DFT results

KNbO<sub>3</sub> (Pm-3m, No. 221) / HSE06 / volume 12.6 Å³/atom [expt.: KNbO3 (P4mm): volume 12.98 Å³/atom (diffraction)]
chalcopyrite CuInSe2 (I-42d) / SevenNet-0 (machine-learned potential) / volume 25.4 Å³/atom [expt.: volume 24.30 Å³/atom (293 K, diffraction)]
MnNiSeS (Pmm2), 3 + 3 superlattice / r2SCAN+rVV10 / volume 17.1 Å³/atom
Mg2STe (I-42d) / r²SCAN / volume 27.6 Å³/atom